First-principles data

PBEsol predicts that In₃P₂Sb (P3m1, No. 156) has a volume of 28.1 Å³/atom. rev-vdW-DF2 predicts that PtS₂Se₂Ti (P3m1, No. 156) has a volume of 20.2 Å³/atom. PET-MAD-S 1.6 (machine-learned potential) predicts that Hf3Zr3CN5 (Cm) (+1% uniaxial strain along [100]) has a volume of 12.0 Å³/atom. As measured, MnRh (Pm-3m) has a volume of 14.20 Å³/atom (diffraction). optB88-vdW gives MnRh (Pm-3m, No. 221) a volume of 13.8 Å³/atom. WC predicts that Cu₂MgO₄ (I4₁/a, No. 88) has a volume of 9.7 Å³/atom. revPBE+D3(BJ) predicts that AsGa₃Sb₂ (Imm2, No. 44) has a volume of 26.4 Å³/atom. MACE-MPA-0+D3(BJ) (machine-learned potential) gives CdO₃Sn (C2/m, No. 12) a volume of 14.1 Å³/atom. MACE-MPA-0 (machine-learned potential) predicts that PtNiSi2 (Pmn21) (+0.75% uniaxial strain along [010]) has a volume of 13.8 Å³/atom. PBEsol gives O₃ScY (P6₃/mmc, No. 194) a volume of 13.3 Å³/atom. When unstrained CSi (F-43m) is measured, the volume is 10.35 Å³/atom (diffraction). Vashishta (force field) predicts that zinc-blende CSi (+3% uniaxial strain parallel to [110]) has a volume of 10.5 Å³/atom. As measured, InAs (F-43m) has a volume of 27.79 Å³/atom (diffraction). RPBE predicts that InAs (Pa-3) has a volume of 28.5 Å³/atom. PET-OMAD-S (machine-learned potential) predicts that Li2GeMoO6 (R-3) has a volume of 9.5 Å³/atom. Experiment gives Al2Au (Fm-3m) at ambient pressure a volume of 18.00 Å³/atom (diffraction). MS2 predicts that purple gold (Al₂Au) (4 GPa) has a volume of 17.6 Å³/atom. PET-OMat-S (machine-learned potential) predicts that Au₄InSn (R3, No. 146) has a volume of 20.6 Å³/atom. Experiment gives unstrained CuGaO2 (R-3m) a volume of 11.32 Å³/atom (diffraction). PBE+D3(BJ) predicts that CuGaO₂ (P3m1, No. 156) (-0.5% isotropic strain within the (0001) plane) has a volume of 11.8 Å³/atom. Experiment gives NbO2 (I41/a) at ambient pressure a volume of 11.59 Å³/atom (diffraction). r2SCAN gives rutile NbO2 (P42/mnm) (at 6 GPa) a volume of 11.5 Å³/atom. PET-OMat-S+D3(BJ) (machine-learned potential) gives 2H-MoSSe (P63mc) a volume of 18.5 Å³/atom. CHGNet 0.3.0 (machine-learned potential) predicts that C₃GeSi₄ (P-43m, No. 215) (+2% isotropic strain within the (001) plane) has a volume of 12.8 Å³/atom. PBE predicts that Ge₃Sn (P-4m2, No. 115) (+1% isotropic strain within the (100) plane) has a volume of 27.3 Å³/atom. GFN1-xTB (tight binding) predicts that Ga5AlPAs5 (P3m1) (+1% uniaxial strain along [1-100]) has a volume of 23.5 Å³/atom. r2SCAN predicts that Cd₃SnTe₄ (P4/mmm, No. 123) has a volume of 29.1 Å³/atom. PBE+U predicts that Fe₂O₉Sr₃Te (P-3m1, No. 164) has a volume of 12.8 Å³/atom. GFN1-xTB (tight binding) predicts that Nb₂S₃Se (P3m1, No. 156) (+2% isotropic strain within the (0001) plane) has a volume of 17.1 Å³/atom. r2SCAN+rVV10 predicts that NbSiCSn (R3m) has a volume of 16.7 Å³/atom.